According to GW (G0W0 from r²SCAN), Ba2SiTe4 (No. 11) has a calculated lowest direct bandgap of 2.37 eV, a VBM quasiparticle weight Z of 0.78, a quasiparticle weight at the conduction band minimum of 0.79, a calculated Eg^SOC of 2.17 eV and a calculated smallest same-k valence-to-conduction gap with SOC of 2.22 eV. According to HSE06 hybrid DFT, ZnSnSb2 (No. 122) has a calculated lowest direct bandgap of 0.58 eV, a calculated Eg^SOC of 0.32 eV and a calculated smallest same-k valence-to-conduction gap with SOC of 0.32 eV. As measured, ZnSnSb2 (I-42d) has a band gap of 0.4 eV.